Calculated properties

InGaO3 in #161 was studied in PBEsol (remark: without LO-TO splitting), where its highest phonon wavenumber at q = 0 (without LO–TO splitting) equals 632 1/cm.

Within PBE, GaYN2 in #156 (remark: without LO-TO splitting) is found to have a highest phonon wavenumber at q = 0 (without LO–TO splitting) of 606 1/cm.

Within PBE, ZrNbSi2 in #47 (7.5 GPa) (remark: without LO-TO splitting) is found to have a highest phonon wavenumber at q = 0 (without LO–TO splitting) of 405 1/cm.

SnSi2Ge3 in Imm2 (+1.2% biaxial strain in the (001) plane) was studied in PBEsol (remark: without LO-TO splitting), where its highest phonon wavenumber at q = 0 (without LO–TO splitting) equals 390 1/cm.

Within PBE, zircon-type ScPO4 ((001) in-plane biaxial strain of -1%) (remark: without LO-TO splitting) is found to have a highest phonon wavenumber at q = 0 (without LO–TO splitting) of 1035 1/cm.

Within PET-OMAD-S+D3(BJ) (machine-learned potential), SrC2-II in C2/c (remark: without LO-TO splitting) is found to have a highest phonon wavenumber at q = 0 (without LO–TO splitting) of 1871 1/cm. Experiment gives SrC2 (I4/mmm) a highest zone-centre phonon of 1852 cm⁻¹ (Raman).

FeCuMn4O8 in #216 was studied in CHGNet 0.3.0 (machine-learned potential) (remark: not the ground state; without LO-TO splitting), where its highest phonon wavenumber at q = 0 (without LO–TO splitting) equals 487 1/cm.

Y2InAl2N5 in #160 was studied in MACE-MPA-0+D3(BJ) (machine-learned potential) (remark: without LO-TO splitting), where its highest phonon wavenumber at q = 0 (without LO–TO splitting) equals 646 1/cm.

Mg2SO in #123 (+1% equibiaxial strain in (001), other strain components zero) was studied in PBEsol (remark: without LO-TO splitting), where its highest phonon wavenumber at q = 0 (without LO–TO splitting) equals 483 1/cm.

Within PBE+D3(BJ), AuBr in #138 ((001) in-plane biaxial strain of +0.8%) (remark: without LO-TO splitting) is found to have a highest phonon wavenumber at q = 0 (without LO–TO splitting) of 241 1/cm.

MgCd2ZnTe4 in #8 was studied in MACE-MPA-0+D3(BJ) (machine-learned potential) (remark: without LO-TO splitting), where its highest phonon wavenumber at q = 0 (without LO–TO splitting) equals 249 1/cm.

ordered Ga0.75Al0.25As in #25 ((100) in-plane biaxial strain of +2%) was studied in GFN1-xTB (tight binding) (remark: without LO-TO splitting), where its highest phonon wavenumber at q = 0 (without LO–TO splitting) equals 313 1/cm.

GeSnSSe in #160 was studied in optB88-vdW (remark: without LO-TO splitting), where its highest phonon wavenumber at q = 0 (without LO–TO splitting) equals 215 1/cm.

SnSi5Ge6 in #5 was studied in PET-MAD-S 1.6 (machine-learned potential) (remark: without LO-TO splitting), where its highest phonon wavenumber at q = 0 (without LO–TO splitting) equals 401 1/cm.

Fe2PdNiB4 in #6 was studied in MACE-MPA-0 (machine-learned potential) (remark: without LO-TO splitting), where its highest phonon wavenumber at q = 0 (without LO–TO splitting) equals 679 1/cm.

Within PBE, rock-salt HfC ((001) in-plane biaxial strain of -0.5%) (remark: without LO-TO splitting) is found to have a highest phonon wavenumber at q = 0 (without LO–TO splitting) of 441 1/cm.

Within PBE, NbMo2 in P-3m1 (+4.5% shear strain between [1-100] and [0001]) (remark: without LO-TO splitting) is found to have a highest phonon wavenumber at q = 0 (without LO–TO splitting) of 239 1/cm.

FeIrPd2 in #225 was studied in MACE-MPA-0 (machine-learned potential) (remark: without LO-TO splitting), where its highest phonon wavenumber at q = 0 (without LO–TO splitting) equals 156 1/cm.

Ga3PBiSb in #156 was studied in PET-OMAD-S (machine-learned potential) (remark: without LO-TO splitting), where its highest phonon wavenumber at q = 0 (without LO–TO splitting) equals 323 1/cm.

TiSn2SiO8 in #2 was studied in rigid-ion Morse (force field) (remark: without LO-TO splitting), where its highest phonon wavenumber at q = 0 (without LO–TO splitting) equals 907 1/cm.

Within PBE+D3(BJ), In4TeSeS2 in #156 (remark: without LO-TO splitting) is found to have a highest phonon wavenumber at q = 0 (without LO–TO splitting) of 254 1/cm.

Mg5LaY4 in #123 was studied in PET-OMAD-S (machine-learned potential) (remark: without LO-TO splitting), where its highest phonon wavenumber at q = 0 (without LO–TO splitting) equals 222 1/cm.

Within CHGNet 0.3.0 (machine-learned potential), a two-dimensional structure of MoTe2 (under an in-plane biaxial strain of -1%) (remark: without LO-TO splitting) is found to have a highest phonon wavenumber at q = 0 (without LO–TO splitting) of 252 1/cm.

Within PBEsol, SiO2 in #141 (4 GPa) (remark: without LO-TO splitting) is found to have a highest phonon wavenumber at q = 0 (without LO–TO splitting) of 936 1/cm. When SiO2 (P42/mnm) at ambient pressure is measured, the highest zone-centre phonon is 966.2 cm⁻¹ (Raman).